Cd₂ZnSeTe₂ (I4̄m2, #119) / DFT-PBEsol (remark: doubtful) / orientationally averaged electronic relative permittivity εr,∞ 9.488 / orientationally averaged refractive index in the long-wavelength limit 3.080
layered alpha-lithium aluminate, (112̄0)-plane biaxial strain: +1.6% / DFT-PBEsol / mean atomic volume 8.3 Å³ per atom; vs experiment: unstrained LiAlO2 (P41212): volume 10.43 Å³/atom (345 K, diffraction)
TiNbCN (P3m1, #156) / PET-OMat-S (machine-learned potential) / VRH shear modulus G 108.7 GPa / Hill Young's modulus EH 284.9 GPa / elastic stiffness coefficient c11 444.8 GPa / elastic stiffness coefficient c12 153.1 GPa / elastic stiffness coefficient c13 106.2 GPa / elastic stiffness coefficient c33 648.6 GPa; vs experiment: TiNbCN (alloy, Fm-3m): Young's modulus 460 GPa (sound velocity)
GaBAs2 (P-4m2), -2.4% biaxial strain in the (001) plane / DFT (LDA) / E_strain 12.65 meV atom⁻¹ / ⟨σ∥⟩ (tension positive) -4.966 GPa
B2 ScRu / DFT-r2SCAN / D(E) averaged from about 0.2 eV below to about 0.2 eV above EF 0.810 states/eV per atom
MgSr (Pm3̄m, #221) / DFT-PBEsol (remark: without LO-TO splitting) / highest phonon wavenumber at q = 0 (without LO–TO splitting) 172 cm^-1
Cu (copper) (Fm3̄m, #225) / DFT-PBEsol / calculated electronic band gap 0.00 eV; vs experiment: band gap 0 eV (a metal, no gap)
zinc-blende aluminum phosphide (F4̄3m, #216), +2.4% [001] uniaxial strain, lateral dimensions fixed / DFT-PBEsol / calculated electronic band gap 1.42 eV; vs experiment: unstrained AlP (zincblende, F-43m): band gap 2.49 eV (0 K, indirect)
hexagonal close-packed zinc, ε_biax = +4.5% in the (112̄0) plane, all other strains zero / DFT-PBEsol / dimensionless electron–phonon coupling λel-ph 1.026 / average distance an electron travels between collisions at 300 K 7.316 nm; vs experiment: unstrained Zn (hcp, P63/mmc): electron–phonon coupling constant 0.38
LiCu₂P₂ (I4/mmm, #139) / DFT-PBEsol / ρ(300 K) 9.8 uOhm cm
famatinite Cu₃SbS₄ / DFT-r2SCAN / calculated electronic band gap 0.00 eV; vs experiment: band gap 0.74 eV (famatinite, 298 K)
NbWAlC (P6₃mc, #186) / MACE-MPA-0 (machine-learned potential) / ΔHf -0.30 eV per atom
2H-aluminum nitride, (0001)-plane biaxial strain: +1% / DFT (LDA) / CBM effective mass 0.31 mₑ
CaTl₃ (Pm3̄m, #221) / PET-OMAD-S (machine-learned potential) / VRH shear modulus G 15.70 GPa / Hill Young's modulus EH 41.29 GPa / elastic stiffness coefficient c11 51.99 GPa / elastic stiffness coefficient c12 29.66 GPa / elastic stiffness coefficient c44 19.74 GPa / ν_VRH 0.315
fluorite-type titanium hydride, (001)-plane biaxial strain: -1% / DFT-PBE / D(E) averaged from about 0.2 eV below to about 0.2 eV above EF 0.549 states/eV per atom / Fermi-surface average of vF 1.857 10⁵ m/s / unscreened plasma energy averaged over polarisation directions 2.846 eV / Drude plasma frequency for light polarized in the basal plane 2.842 eV / unscreened plasma frequency along c 2.855 eV / direction-averaged resistivity scaling figure of merit (ρ0λ) 12.32 10⁻¹⁶ Ω m²
columbite titanium dioxide / DFT-r2SCAN / ΔHf -3.36 eV per atom; vs experiment: TiO2 (phase not stated): formation enthalpy -944.7 kJ/mol (298 K)
ordered AlP₀.₇₅As₀.₂₅ (R3m, #160) / DFT-PBEsol / S-wave velocity of the polycrystalline material 4.029 km s⁻¹ / θD from the mean sound velocity 483.7 K
PbSb₂O₆ (lead metaantimonate) (P3̄1m, #162), ε_biax = +2% in the (0001) plane, all other strains zero / HSE06@PBE / calculated minimum vertical band gap 3.280 eV
fluorite calcium fluoride / DFT (LDA) / VRH shear modulus G 47.54 GPa / Hill Young's modulus EH 123.4 GPa / elastic stiffness coefficient c11 186.4 GPa / elastic stiffness coefficient c12 59.64 GPa / elastic stiffness coefficient c44 39.17 GPa; vs experiment: shear modulus 42.7 GPa (polycrystal, 298 K, Hill average computed from single-crystal elastic constants), Young's modulus 103 GPa, C11 164 GPa, C12 45 GPa (cubic, single crystal, 298 K), C44 34.7 GPa (cubic, single crystal, 298 K)
rutile SnO2 (P42/mnm), +0.5% uniaxial strain along [001] / DFT-PBEsol / mean atomic volume 12.2 Å³ per atom; vs experiment: unstrained SnO2 (P42/mnm): volume 11.91 Å³/atom (diffraction)
Li (Im-3m), -4.5% biaxial strain in the (001) plane / PET-MAD-S 1.6 (machine-learned potential) / mean atomic volume 21.5 Å³ per atom; vs experiment: unstrained Li (Im-3m): volume 21.05 Å³/atom (20 K, diffraction)
NaAlSi (P4/nmm, #129) / DFT-PBEsol / bulk modulus 43 GPa
β-cristobalite silica (I4̄2d, #122), under an applied pressure of 4 GPa / PBE+D3 (remark: doubtful) / directionally averaged hole effective mass (harmonic mean) 5.230 mₑ
wurtzite indium nitride / PET-OMAD-S (machine-learned potential) / VRH shear modulus G 48.49 GPa / Hill Young's modulus EH 129.3 GPa / elastic stiffness coefficient c11 198.3 GPa / elastic stiffness coefficient c12 102.5 GPa / elastic stiffness coefficient c13 86.65 GPa / elastic stiffness coefficient c33 214.1 GPa; vs experiment: C12 104 GPa (wurtzite, 300 K); InN (P63mc): C11 225 GPa (film, grazing-incidence inelastic x-ray scattering), C13 108 GPa (film, grazing-incidence inelastic x-ray scattering), C33 265 GPa (film, grazing-incidence inelastic x-ray scattering)
rock-salt LiBr (Fm-3m), at 5 GPa / DFT-PBE / ν_VRH 0.259 / longitudinal wave speed cL in a polycrystal 4.528 km s⁻¹ / S-wave velocity of the polycrystalline material 2.583 km s⁻¹ / θD from the mean sound velocity 325.2 K; vs experiment: LiBr (Fm-3m) at ambient pressure: longitudinal speed of sound 3.62 km/s (at 298 K); LiBr (NaCl structure, Fm-3m) at ambient pressure: Debye temperature 249 K (298 K, from elastic constants, from room-temperature elastic constants); LiBr (rock salt, Fm-3m) at ambient pressure: Poisson's ratio 0.259 (300 K, Hill average of single-crystal elastic constants, ultrasonic pulse), transverse speed of sound 2.059 km/s (300 K, Hill average of single-crystal elastic constants, ultrasonic pulse)
antifluorite Na2S (Fm-3m) / GLLB-SC (remark: doubtful) / directionally averaged hole effective mass (harmonic mean) 1.385 mₑ
hexagonal magnesium diboride, [0001] axis strained uniaxially by -1.6% / DFT-r2SCAN / ab-plane electron-phonon resistivity at 300 K 6.303 uOhm cm / 300 K lattice-scattering resistivity along c 5.358 uOhm cm / dimensionless electron–phonon coupling λel-ph 0.663 / average distance an electron travels between collisions at 300 K 19.71 nm; vs experiment: unstrained MgB2 (AlB2 type, P6/mmm): resistivity 10 μΩ cm (300 K, clean sample), resistivity 8 μΩ cm (273 K); unstrained MgB2 (P6/mmm): electron–phonon coupling constant 0.9 (by McMillan's formula, from measured Tc and average phonon energy, mu* = 0.1 assumed)
Mg₃STe₂ (I4̄m2, #119) / PET-MAD-S 1.6+D3(BJ) (machine-learned potential) (remark: without LO-TO splitting) / highest phonon wavenumber at q = 0 (without LO–TO splitting) 334 cm^-1
ScAuSn (P6₃/mmc, #194) / MACE-MPA-0 (machine-learned potential) (remark: without LO-TO splitting) / highest phonon wavenumber at q = 0 (without LO–TO splitting) 197 cm^-1
B2 MgAu (Pm-3m) / DFT-r2SCAN / bulk modulus 92 GPa
Mg2SiO4 (Fd-3m), +1.6% biaxial strain in the (001) plane / DFT-PBEsol / E_strain 4.868 meV atom⁻¹ / ⟨σ∥⟩ (tension positive) 5.345 GPa
ordered Zn₀.₇₅Hg₀.₂₅S (P4̄3m, #215) / DFT-PBEsol / mean atomic volume 20.6 Å³ per atom